DFT results

| formula | space group | system | functional | computed minimum direct energy gap [eV] | measured |
|---|---|---|---|---|---|
| Ba4PbSn5O15 | P4/mmm | +2.25% shear strain between [100] and [001] | PBE | 1.150 | - |
| ordered Sn0.5Ge0.5O2 | Cmmm, #65 | uniaxial strain ε = -1.2% along [010] | PBE+D3 | 0.454 | - |
| ordered InSe0.75S0.25 | P3m1, #156 | ε = +1% along [1-100], all other strain components zero | HSE06@PBE | 0.939 | - |
| tetragonal NaNbO3 | P4/mbm, #127 | (110)-plane biaxial strain: +2% | PBE | 1.762 | unstrained NaNbO3 (Pbcm): smallest direct gap = 4.45 eV (295 K, spectroscopic ellipsometry) |
| cubic HfO3Sr | Pm-3m, #221 | external pressure of 5 GPa | GW (G₀W₀@PBE) | 5.772 | HfO3Sr (Pnma): band gap = 6.1 eV (film, spectroscopic ellipsometry) |
| Al4GaInP6 | C222, #21 | uniaxial strain ε = +1.5% along [010] | HSE06@PBE | 2.228 | - |
| O2Sn | P3121, #152 | - | GW (G₀W₀@PBE) | 2.932 | O2Sn (P42/mnm): band gap = 3.7 eV (n-type) |
| 1T-PtS2 | - | lattice parameters set to PtSe2 values | LDA | 0.469 | - |
| Bi5GaSe4Te5 | P3m1 | - | r2SCAN | 0.711 | - |
| ordered Ge1.5Si1.5N4 | Pm, #6 | uniaxial strain ε = -1.5% along [100] | HSE06@PBE | 4.966 | - |
| As2S3 | - | isolated sheet | HSE06@PBE | 3.138 | - |
| CdSnO3 | C2/m | -2% biaxial strain in the (001) plane | HSE06@PBE | 2.102 | unstrained CdSnO3 (Pnma): band gap = 3.0 eV (powder) |